DFT results

PET-OMat-S (machine-learned potential) predicts that Sr2AuP (R-3m) has a bulk modulus of 30 GPa. rVV10 predicts that Pb$_{2}$SrO$_{2}$F$_{2}$ (C2/m, no. 12) has a bulk modulus of 33 GPa. PET-OMat-S (machine-learned potential) gives In$_{3}$Ge (I4/mmm, no. 139) (remark: doubtful: it relaxed to a cell whose proportions differ from the given one's by over 8%) a bulk modulus of 47 GPa. PBEsol gives RhPtSi (F$\bar{4}$3m, no. 216) a bulk modulus of 235 GPa. LDA gives In3AlAs2Sb2 (P3m1) a bulk modulus of 54 GPa. MACE-MPA-0 (machine-learned potential) gives InNbTiHf (P4mm, no. 99) a bulk modulus of 109 GPa. PET-OMAD-S (machine-learned potential) gives ScInN2 (P2/m) a bulk modulus of 180 GPa. LDA gives Y$_{2}$H$_{2}$ClI$_{3}$ (P3m1, no. 156) a bulk modulus of 31 GPa. HSE06 gives CuSnBi (F-43m) a bulk modulus of 63 GPa. PBEsol predicts that TiAg$_{4}$Se$_{4}$ (I$\bar{4}$2m, no. 121) has a bulk modulus of 53 GPa. PBEsol predicts that SnGaAg$_{2}$Sr (Imm2, no. 44) has a bulk modulus of 62 GPa. PET-OMat-S (machine-learned potential) gives AlGaZr$_{6}$ (P$\bar{6}$m2, no. 187) a bulk modulus of 97 GPa. PET-OMAD-S (machine-learned potential) gives ZrGeO4 (I41/a) (at 5 GPa) a bulk modulus of 240 GPa. Experiment gives ZrGeO4 (I41/a) a bulk modulus of 238 GPa (high-pressure angle-dispersive powder X-ray diffraction). PET-OMat-S (machine-learned potential) gives Ir$_{3}$CoTi$_{4}$La$_{2}$ (Amm2, no. 38) a bulk modulus of 121 GPa. PBEsol gives Mo$_{3}$Ge$_{2}$Si$_{4}$ (C222, no. 21) a bulk modulus of 207 GPa. PBEsol predicts that PbRhHfLi (F$\bar{4}$3m, no. 216) has a bulk modulus of 131 GPa. PET-OMat-S (machine-learned potential) gives CuAg$_{2}$Mo$_{2}$ (I4mm, no. 107) a bulk modulus of 156 GPa. SevenNet-l3i5 (machine-learned potential) gives AuCaBaAs (F$\bar{4}$3m, no. 216) a bulk modulus of 42 GPa. PET-OMat-S (machine-learned potential) gives CoVSi (F$\bar{4}$3m, no. 216) a bulk modulus of 190 GPa. PET-MAD-S 1.6 (machine-learned potential) predicts that Al$_{6}$PdY$_{2}$ (P$\bar{3}$m1, no. 164) has a bulk modulus of 79 GPa. PBEsol predicts that AlGaCu (F$\bar{4}$3m, no. 216) has a bulk modulus of 100 GPa. PBEsol gives ZnBaOSe (Cmcm, no. 63) a bulk modulus of 60 GPa. PBEsol predicts that SrCaNH (R3m) has a bulk modulus of 49 GPa. PBEsol predicts that AgBa$_{2}$O$_{4}$ (I4/mmm, no. 139) has a bulk modulus of 104 GPa. r²SCAN predicts that NiRh$_{3}$La$_{2}$ (R$\bar{3}$m, no. 166) has a bulk modulus of 137 GPa. r²SCAN gives SnCo$_{3}$CaGe (P$\bar{6}$m2, no. 187) a bulk modulus of 122 GPa. MACE-MPA-0 (machine-learned potential) predicts that Ir$_{4}$EuSrGe$_{4}$ (Cmmm, no. 65) has a bulk modulus of 92 GPa. PBEsol predicts that Ru$_{2}$NbHf$_{3}$ (I$\bar{4}$m2, no. 119) has a bulk modulus of 176 GPa. PET-OMat-S (machine-learned potential) predicts that Na$_{6}$K$_{3}$AsP$_{2}$ (Immm, no. 71) has a bulk modulus of 21 GPa. PBEsol predicts that ZrHf$_{5}$Mg$_{3}$N$_{3}$ (Cm, no. 8) has a bulk modulus of 111 GPa. HSE06 predicts that CuLaAl (P4/nmm, no. 129) has a bulk modulus of 38 GPa. LDA predicts that InAlCdGeSbAs$_{3}$ (P1, no. 1) has a bulk modulus of 61 GPa.